DFT results

When Mn4HgGaC2 [P-6m2] is calculated with SCAN, the net magnetic moment μ is 1.28 μB/atom.
We ran PET-OMat-S (machine-learned potential) on Pu3Al [P4mm] (+2.4% biaxial strain in the (001) plane) and found that its elastic strain energy is 5.812 meV/atom and its mean in-plane stress σ∥ (positive = tensile) is 1.834 GPa.
We ran DFT (r2SCAN) on MgHgS2 [#156] and found that its mean atomic volume is 24.5 Å3/atom.
In experiments on unstrained Ga2O3 (C2/m), the volume is 10.44 Å³/atom (273 K, diffraction). We ran DFT-PBEsol on α-gallium oxide [#167] ((10-10)-plane biaxial strain: +1.2%) and found that its mean atomic volume is 9.9 Å3/atom.
We ran optB86b-vdW on NbRu5NiAl5 [#119] and found that its mean atomic volume is 13.6 Å3/atom.
We ran r2SCAN+rVV10 on AlB4N2P3 [#160] and found that its theoretical density is 2.986 g/cm^3, its mean NN distance is 1.775 Å, its lattice parameter a is 2.869 Å, its unit-cell parameter c is 44.74 Å and its average distance from the Al site to its first coordination shell is 1.946 Å.
We ran DFT-PBEsol on Sn3Ge2Si [#156] ((0001)-plane biaxial strain: -1.5%) and found that its mean atomic volume is 27.5 Å3/atom.
When TiPt2Al5 [#10] is calculated with hybrid DFT (HSE06), the bulk elastic modulus is 147 GPa.
We ran MS-B86bl on LaAgIn5 [#123] ((001)-plane biaxial strain: -2.25%) (remark: doubtful) and found that its DOS within ~0.2 eV of EF is 0.419 states/eV per atom.
We ran DFT-PBEsol on Ag4Hf2Se5S [#6] and found that its median photon energy hν for optical transitions is 3.409 eV.
We ran rVV10 on V2MoTe6 [C2/m] (remark: doubtful) and found that its DOS within ~0.2 eV of EF is 0.450 states/eV per atom.
We ran DFT (LDA) on Cr2Al [#164] (↑↑↓ spin order) and found that its mean atomic volume is 11.7 Å3/atom.